| Formula | Space group | Case | Functional | Remark | Result | measured |
|---|---|---|---|---|---|---|
| In4O3 | P21/m | - | PBE+D3(BJ) | - | mean density of states in a window of roughly ±0.4 eV centred on E_F 0.083 states/eV per atom | - |
| Ge1 O2 Pb1 | #36 | - | SevenNet-l3i5 (machine-learned potential) | - | mean atomic volume 17.1 Å^3/atom | - |
| Cd1 Pb1 S1 Se1 | #187 | - | MS2 | doubtful: it includes the strain energy of another functional's geometry | ΔE_f -0.32 eV atom⁻¹ | - |
| In4 S3 Se3 | #10 | biaxial ε_∥ = -1.5%, (001) plane | optB88-vdW | - | computed min. direct gap 0.364 eV | - |
| Ba2 Mn1 O6 Sn1 | #164 | - | RPBE | - | magnetic moment 0.30 μB/atom | - |
| Cr1 O3 V1 | #155 | - | WC | - | magnetic moment 0.00 μB/atom | - |
| N3 Nb1 Ta3 Zr2 | #8 | biaxial ε_∥ = +1.5%, (001) plane | PBEsol | - | mean density of states in a window of roughly ±0.2 eV centred on E_F 0.340 states/eV per atom; strain-induced change in total energy 8.460 meV atom⁻¹; average in-plane stress (tensile positive) 6.477 GPa | - |
| Pt1 S2 | - | nanosheet | r²SCAN | doubtful | harmonic mean of the directional hole effective masses 0.786 m₀ | - |
| Al2 Br1 Cl1 Se2 | #25 | biaxial ε_∥ = -1.2%, (001) plane | PBE+D3(BJ) | - | lattice parameter along the a axis 3.487 Å; lattice parameter b 5.110 Å; lattice constant c 7.478 Å; theoretical density 4.078 g cm⁻³; avg. NN distance r_NN 2.456 Å; min. Al–1NN distance 2.373 Å | - |
| D022 TaAl3 | I4/mmm | +2% uniaxial strain along [110] | PET-OMat-S (machine-learned potential) | - | lowest optical phonon frequency at Γ (imaginary shown as negative) 167.5 cm⁻¹ | - |
| Mo1 N5 Ti4 | #166 | biaxial ε_∥ = +2%, (0001) plane | PBE | - | lattice parameter along the a axis 3.056 Å; lattice constant c 36.80 Å; theoretical density 5.982 g cm⁻³; avg. NN distance r_NN 2.141 Å; min. Ti–1NN distance 2.129 Å; maximum first-shell bond length around titanium 2.147 Å | - |
| B4 Sn1 Zn1 | #47 | - | rev-vdW-DF2 | - | ΔE_f 0.55 eV atom⁻¹ | - |
| Ag1 Au3 In1 | #156 | under biaxial strain of +2% in the (0001) plane, other dimensions fixed | PET-OMat-S (machine-learned potential) | - | strain-induced change in total energy 9.556 meV atom⁻¹; average in-plane stress (tensile positive) 3.461 GPa | - |
| half-Heusler MgCuSn | - | - | r²SCAN | - | mean atomic volume 19.7 Å^3/atom | volume 20.09 Å³/atom (diffraction) |
| Zn4SSeTe2 | P3m1 | - | PBE | - | mean atomic volume 25.9 Å^3/atom | - |
| 2H-CuAlO2 | #194 | biaxial ε_∥ = -3.6%, (0001) plane | PBEsol | without LO-TO splitting | top zone-centre optical mode 881 cm⁻¹ | unstrained CuAlO2 (delafossite, R-3m): highest zone-centre phonon 767 cm⁻¹ (powder, Raman spectroscopy) |
| Mo2 Nb2 S5 Se3 | - | nanosheet | LDA | - | mean density of states in a window of roughly ±0.2 eV centred on E_F 0.576 states/eV per atom | - |
| Na2 O4 Pb1 Zn1 | #119 | P = 3 GPa | MACE-MPA-0 (machine-learned potential) | - | C44 45.85 GPa | - |
| GaAlNP | P3m1 | - | PET-MAD-S 1.6 (machine-learned potential) | - | ΔE_f -0.62 eV atom⁻¹ | - |
| C2 In1 Y6 Zn1 | #123 | - | PBEsol | - | ΔE_f -0.42 eV atom⁻¹ | - |
| Bi1 Sb1 Se1 Te2 | - | nanosheet, in-plane ε_xx = ε_yy = +1% | HSEsol | - | ionization energy 5.68 eV | - |
| 1T-PtSe2 | - | uniaxial [1-100] strain of -2.4% | PBE+D3(BJ) | - | mean density of states in a window of roughly ±0.2 eV centred on E_F 0.236 states/eV per atom; strain-induced change in total energy 4.832 meV atom⁻¹; applied uniaxial stress (σ > 0 for tension) -3.168 GPa | - |
| B2 Lu1 Ru3 | #191 | biaxial ε_∥ = -3%, (0001) plane | PBEsol | - | mean density of states in a window of roughly ±0.2 eV centred on E_F 0.587 states/eV per atom; strain-induced change in total energy 37.08 meV atom⁻¹; average in-plane stress (tensile positive) -15.83 GPa | - |
| Mn1 Se1 | #225 | P = 3 GPa | r²SCAN | - | mean atomic volume 19.7 Å^3/atom | Mn1 Se1 (P63mc) at ambient pressure: volume 24.70 Å³/atom (diffraction) |